## Al4P2AsSb [Pmm2]
r2SCAN results
cell volume per atom: 23.1 A^3/atom

## yttrium orthochromite (YCrO3) [R3c, rhombohedral]
revPBE results
harmonic mean of the directional hole effective masses: 6.038 m₀
largest on-site spin moment: 2.566 μ_B
observed: YCrO3 (orthorhombic perovskite, Pnma): ordered moment = 2.45 μB (for Cr, 12 K, neutron powder diffraction)

## RuScAl2O6 [R3]
SevenNet-0 (machine-learned potential) results
K0: 176 GPa

## GeSi4 [C2/m, monoclinic], uniaxial [010] strain of +3%, laterally clamped
PBE results
average electron effective mass: 0.31 m₀

## MgZn3S2Se2 [P3m1, trigonal], +1% uniaxial deformation along [1-100]
optB88-vdW results
harmonic mean of the directional hole effective masses: 0.460 m₀

## SiGe5C2 [P3m1, trigonal]
rev-vdW-DF2 results
cell volume per atom: 16.6 A^3/atom

## VP2O7 [P2_1/c, monoclinic], (001) in-plane biaxial strain of -0.8%
PBEsol results
largest on-site spin moment: 0.802 μ_B
E_strained − E_unstrained: 0.703 meV per atom
average in-plane normal stress (+ tensile, − compressive): -1.102 GPa

## RuNi2Sn [Fm-3m]
PBEsol results
cell volume per atom: 13.3 A^3/atom